First-principles data

Experiment gives BaZrO3 (Pm-3m) a highest zone-centre phonon of 516 cm⁻¹ (cubic perovskite, single crystal, infrared reflectivity with Kramers-Kronig analysis). Calculations on cubic perovskite barium zirconate with DFT-PBE (remark: without LO-TO splitting) yield a highest zone-center phonon frequency of 469 cm-1.

Calculations on ScNbSb2Cl2 (P-6m2) with PBE+D3(BJ) yield a density of 5.644 g/cm³, a mean distance to the nearest neighbour of 2.794 Å, a lattice constant a of 3.226 Å, a lattice constant c of 14.77 Å and a mean distance from the Sb site to its 9 nearest neighbours of 3.163 Å.

With DFT-r2SCAN, we obtain for orthorhombic ruthenium diboride (uniaxial [001] strain of +2%) (remark: without LO-TO splitting) a highest zone-center phonon frequency of 845 cm-1.

With rev-vdW-DF2, we obtain for PbCdS2 (Cm) a volume of 24 Å³/atom.

With DFT-PBE, we obtain for HfMoO5 (C2/m) (uniaxial [100] strain of -1.6%) a calculated band gap of 1.8 eV.

Calculations on ordered GaAs0.5Sb0.5 (P3m1) with DFT-PBEsol yield a formation energy of -0.2 eV/atom.

With SevenNet-0 (machine-learned potential), we obtain for BaPbTi2O6 (P4/mmm) (-1.5% biaxial strain in the (001) plane) an energy relative to the unstrained cell of 5.656 meV/atom and a mean in-plane stress, positive in tension of -4.831 GPa.

Calculations on Cd5STe4 (R3m) with DFT-PBEsol yield a volume of 32 Å³/atom.

With HSE06@PBE, we obtain for sodium carbide (I41/acd) a calculated smallest direct gap of 4.719 eV.

With CHGNet 0.3.0 (machine-learned potential), we obtain for GaAl2N3 (Cm) (+1.2% biaxial strain in the (001) plane) an energy relative to the unstrained cell of 2.547 meV/atom and a mean in-plane stress, positive in tension of 3.053 GPa.

Experimentally, RuP2 (Pnnm) has an optical gap of 0.8 eV (single crystal, 298 K, contains 0.85 wt% Sn from flux, optical absorption edge). Calculations on marcasite-type ruthenium diphosphide with DFT-r2SCAN yield a calculated band gap of 0.7 eV.

Calculations on ordered Ge0.5Si0.5O2 (Imm2) with DFT (LDA) yield a calculated band gap of 4.1 eV.